## rhombohedral Sn2TaS6 in R-3, strained +1.5% in shear between [11-20] and [0001]
HSE06 results
calculated band gap: 0.00 eV

## rhombohedral ZnSiCl6 in R-3
r²SCAN results
remark: doubtful
hole mass (harmonic mean over directions): 1.703 m_e

## tetragonal zinc selenide in P42/mnm, (100) in-plane biaxial strain of +1.5%, no out-of-plane cell relaxation
GGA-PBEsol results
electron effective mass: 0.10 m_e
lab value: unstrained ZnSe (F-43m): electron mass 0.17 m_e

## orthorhombic CoTa in Cmcm
r²SCAN results
calculated band gap: 0.00 eV

## MnCrP2 in P63/mmc
PET-OMat-S (machine-learned potential) results
volume: 12.4 Å³/atom

## monoclinic C4H12CuN2O4 in P21/c
HSE06+D3 results
magnetic moment: 0.04 μB/atom

## rhombohedral Zn4Co3 in R-3m, constrained to the Ir3Zn4 lattice
AM05 results
remark: doubtful: a control may not isolate what it is meant to, or may not be quite as described
density of states within about 0.2 eV of the Fermi level: 1.513 states/eV per atom
spin polarisation near the Fermi level: -65.67 %
largest spin moment on one atom: 1.333 μB

## TiVCr2N4 in Pmmm, at 6 GPa
GGA-PBEsol results
magnetic moment: 0.50 μB/atom

## C10H24P2O4 in C2/m, -1% uniaxial strain along [001]
RS-DDH results
calculated smallest direct gap: 7.116 eV

## tetragonal CoUP2 in P4/nmm
GGA-PBEsol results
volume: 15.1 Å³/atom

## Zr2Nb2Ge3 in C2/m, +0.75% biaxial strain in the (001) plane
HSE06 results
calculated band gap: 0.00 eV

## tetragonal Bi3Hg4K in P4/mmm
PET-OMat-S (machine-learned potential) results
elastic constant C44: 3.09 GPa
Poisson's ratio (Hill average): 0.431
longitudinal speed of sound in a polycrystal: 2.031 km/s
transverse speed of sound in a polycrystal: 0.707 km/s
elastic Debye temperature: 73.76 K

## tetragonal NiIr2Cr in I-4m2
TASK results
density of states within about 0.4 eV of the Fermi level: 1.062 states/eV per atom
largest spin moment on one atom: 3.108 μB

## orthorhombic GaZnAu6 in Cmmm
BEEF-vdW results
volume: 17.9 Å³/atom

## trigonal SnGeSSe3 in P3m1, (0001) in-plane biaxial strain of +2.4%, no out-of-plane cell relaxation
r²SCAN+D3(BJ) results
energy relative to the unstrained cell: 12.77 meV/atom
mean in-plane stress, positive in tension: 3.442 GPa

## spinel Cr2CuTe4, parallel spin configuration
GGA-PBEsol results
lattice constant a: 11.01 Å
density: 6.757 g/cm³
mean distance to the nearest neighbour: 2.560 Å
lab value: Cr2CuTe4 (spinel, Fd-3m): a = 11.051 Å (normal spinel), density 6.67 g/cm³

## Fe4Ni5 in I4/mmm
GGA-PBEsol results
remark: doubtful: the cell is unstable against strain in DFT
bulk modulus: 211 GPa

## triclinic C2H4FNS in P-1
SevenNet-0+D3(BJ) (machine-learned potential) results
formation energy: -0.43 eV/atom

## orthorhombic RuTi3 in Immm
RPA@PBEsol results
remark: doubtful: it includes the strain energy of another functional's geometry
formation energy: -0.37 eV/atom

## hexagonal Hf5Sb4 in P63/mcm
MACE-MPA-0 (machine-learned potential) results
shear modulus (Hill average): 39.70 GPa
Young's modulus (Hill average): 106.8 GPa
elastic constant C11: 181.3 GPa
elastic constant C12: 96.64 GPa
elastic constant C13: 70.63 GPa
elastic constant C33: 198.9 GPa

## trigonal GaSiO3 in P-31m, strained +2.25% in shear between [1-100] and [0001]
G0W0+BSE results
refractive index at 589 nm with excitons: 1.826

## WMn2InB4 in Pmmm
BEEF-vdW results
remark: doubtful
formation energy: -0.20 eV/atom

## orthorhombic MgSiB4 in Cmmm
optB88-vdW results
density of states within about 0.4 eV of the Fermi level: 0.151 states/eV per atom

## tetragonal Zn2Ni9Fe in P4/mmm
PET-OMat-S (machine-learned potential) results
volume: 11.2 Å³/atom

## monoclinic AlIrCa2O6 in C2/m
HSEsol results
magnetic moment: 0.20 μB/atom

## orthorhombic SnIrMn2Sc3Ge2 in Amm2
rMS-RPBEl results
density of states within about 0.2 eV of the Fermi level: 0.532 states/eV per atom
spin polarisation near the Fermi level: -19.19 %
largest spin moment on one atom: 3.235 μB

## Ge3Cl4Br2 in P-3m1
LDA (VWN) results
hole mass (harmonic mean over directions): 1.167 m_e

## monoclinic Ta2Se3 in P21/m, biaxially strained by +0.75% in the (100) plane
MS-PBEl results
density of states within about 0.2 eV of the Fermi level: 0.432 states/eV per atom

## cubic Pt6V2B in Fm-3m
LDA results
magnetic moment: 0.55 μB/atom

## orthorhombic cobalt monoboride in Pnma, biaxially strained by +1.5% in the (100) plane
r²SCAN results
volume: 7.7 Å³/atom
lab value: unstrained CoB (Pnma): volume 7.86 Å³/atom (diffraction)

## tetragonal Ni4AgPtFe2 in P4/mmm
HSE06 results
magnetic moment: 1.35 μB/atom

## tetragonal AuCs2H5 in I4mm, biaxially strained by -1% in the (001) plane
HSE06 results
volume: 23.3 Å³/atom